Computed values

1. marcasite-type OsSb2(100) surface, 14.9 Å slab: r2SCAN surface energy σ 2.00 J m-2
2. α-CoSO4, N_O center (1-fold site), substituted fraction x = 1/24: PBE total spin magnetic moment of the cell 19 μB, maximum atom-resolved spin moment 2.560 μB
3. TaNbMo2O8 [P-1]: PET-OMat-S (machine-learned potential) (remark: doubtful: the cell and its end members may not have kept one structure) ΔE_mix vs. P21/c TaMoO4 and P21/c NbMoO4 -0.480 meV/atom
4. monoclinic ZrO2 [P21/c, #14]: CHGNet 0.3.0 (machine-learned potential) volume per atom 12.3 Å³ per atom; vs lab value: volume = 11.73 Å³/atom (298 K, diffraction)
5. SrCaCd4Sb4(010) surface [C2/m, #12], 7.0 Å slab: AM05 computed band gap 0.53 eV
6. chalcopyrite CuAlTe2: PBE lattice constant a 6.103 Å, cell parameter along the c axis 12.09 Å; vs lab value: a = 5.976, c = 11.8 Å (chalcopyrite, 298 K)
7. rhombohedral Bi2Te3 [R-3m], sheet, 1 layer: r²SCAN+D3(BJ) electron affinity χ 4.31 eV; vs lab value: Bi2Te3 (R-3m): electron affinity = 5.2 eV
8. AgNO2 [Imm2, #44], two-dimensional (2D) nanosheet, 2 layers thick: PBE0@PBE electron affinity χ 4.63 eV
9. NbWSe4 [P-6m2, #187], V_Se^0 center (next to 3 Nb), 24 atoms/cell: GFN1-xTB (tight binding) density of states within about 0.4 eV of the Fermi energy 0.472 states/eV per atom
10. InGa5N6 [P31m, #157]: PBEsol D_calc 6.328 g/cm³, average distance from each atom to its closest neighbor 1.958 Å, lattice constant a 5.614 Å, cell parameter along the c axis 5.264 Å, mean In–neighbor distance (4 nearest neighbors) 2.138 Å, mean Ga–neighbor distance (4 nearest neighbors) 1.953 Å
11. Ta3Nb3C2N4 [C2, #5]: PBE formation energy per atom -0.89 eV atom⁻¹
12. Ga4AlPAs4 [I-4m2]: HSE06 computed band gap 1.86 eV